{"formula": "cristobalite-like BPO4", "xc": "GW (G0W0 from r²SCAN)", "calculated bandgap energy [eV]": 11.26}
{"formula": "Ca2CdAs2", "sg": "Cmc2_1, No. 36", "xc": "HSE06 hybrid DFT", "calculated bandgap energy [eV]": 1.58, "measured": "band gap 1.0 eV (UV/vis absorption)"}
{"formula": "LaTe3", "sg": "P21/m", "xc": "rev-vdW-DF2", "calculated bandgap energy [eV]": 0.00, "measured": "LaTe3 (Cmcm): band gap 0 eV (a metal, no gap)"}
{"formula": "IrPtSi3", "sg": "P-3m1", "xc": "r2SCAN meta-GGA", "calculated bandgap energy [eV]": 0.00}
{"formula": "La7Sn3C2", "sg": "I4/mmm", "xc": "r2SCAN meta-GGA", "calculated bandgap energy [eV]": 0.00}
{"formula": "HgCd2F6", "sg": "I4/mmm", "xc": "HSE06 hybrid DFT", "calculated bandgap energy [eV]": 4.07}
{"formula": "TiNF", "sg": "R-3m, No. 166", "xc": "HSE06 hybrid DFT", "calculated bandgap energy [eV]": 2.61}
{"formula": "Rb2Ge2O3", "sg": "I2_13, No. 199", "xc": "HSE06 hybrid DFT", "calculated bandgap energy [eV]": 2.55}